Benchmark for Rb2SbB3O8 (P21/c)

Volume. In the lab it is 13.16 Å³/atom (293 K, diffraction). Calculations give 13.3 Å³/atom with r²SCANh and 13.4 Å³/atom with DFT-r2SCAN.